DFT results

Ba3Sr3Be2O8 [R32], start: r²SCAN / G0W0@r²SCAN / least direct gap by G0W0 from r2SCAN: 5.19 eV / excess of the least direct gap over the band gap by G0W0 from r2SCAN: 0.01 eV
Sr15LuCu31PdO32 [Pm] / B3LYP / calculated band gap: 2.6 eV
ZnNi9O10 [P-1] / HSE06 (on a learned potential's structures, which DFT didn't relax again where its forces were small, with any size correction from that potential's own relaxations, and in HSE06's lattice) (remark: here with no correction for the supercell's size) / migration barrier for interstitial Cu along the easiest path, by HSE06: 0.57 eV
Cd2(SO4)S [I-42d] / HSE / formation energy: -1.2 eV/atom
CdZnS2 [P-4m2] / HSE / calculated band gap: 2.5 eV
WRe2I9 [P2_1/m], (100) surface plane, slab: large / the study of adsorption in HSE06+D4 (starting from r²SCAN+rVV10's structures) / adsorption energy of CO by HSE06+D4: -0.51 eV
TiGe [Pnma] / GGA-PBEsol / shear modulus: 81 GPa / Young's modulus: 203 GPa
chalcopyrite AgAlS2 / r²SCAN / volume: 21 Å³/atom; vs experiment: volume = 20.80 Å³/atom (diffraction)
CdIn2GeN4 [I-42m] / QSGW / calculated band gap: 1.8 eV
NbBe3 [P6_3/mmc] / r²SCAN / volume: 11 Å³/atom
ArXe35 [P-6m2] / HSE / calculated band gap: 7.4 eV
TaMo5HTe8 [P-1] / r²SCAN / formation energy: -0.3 eV/atom
Li2WO2(OH)4 [C2/m] / r²SCAN+D4 / density: 4.55 g/cm³ / energy above competing phases: 91 meV/atom
LuScO2 [R-3m] / r²SCAN / volume: 16 Å³/atom
AuMoN2 [P6_3/mmc], (10-11) surface plane / GGA-PBEsol / surface energy: 2.0 J/m2
MnO2 [Pnnm] / r²SCAN+U / density: 4.70 g/cm³ / energy above competing phases: 22 meV/atom; vs experiment: MnO2 (pyrolusite, P42/mnm): density = 5.234 g/cm³ (X-ray)
alpha-quartz BeF2 [P3_121] / r²SCAN+rVV10 / volume: 10 Å³/atom; vs experiment: volume = 11.21 Å³/atom (100 K, diffraction)
Li2ZnSe2 [Pmm2] / HSE / calculated band gap: 2.8 eV
HgMnTe2 [P-4m2], neutral vacant Hg site / r²SCAN+rVV10 / change of the net moment by a vacancy: 1.84 μB
CsAg7Cd8 [P-31m] / r²SCAN+rVV10 / formation energy: 0.0 eV/atom
TiSn2O4 [P42/mbc] / r²SCAN+U / density: 5.36 g/cm³ / energy above competing phases: 23 meV/atom
tetragonal CaTiO3 / r²SCAN+rVV10 / density: 4.07 g/cm³ / energy above competing phases: 19 meV/atom / cohesive energy: 6.63 eV/atom; vs experiment: CaTiO3 (orthorhombic phase II, Pnma): density = 4.1 g/cm³ (298 K)
CsAgPH [Pnma] / r²SCAN / net magnetic moment: 0.0 μB/atom
MnFe5Co6 [Immm] / r²SCAN / density: 8.27 g/cm³ / energy above competing phases: -5 meV/atom / cohesive energy: 4.81 eV/atom / states at Fermi level: 0.18 per eV per atom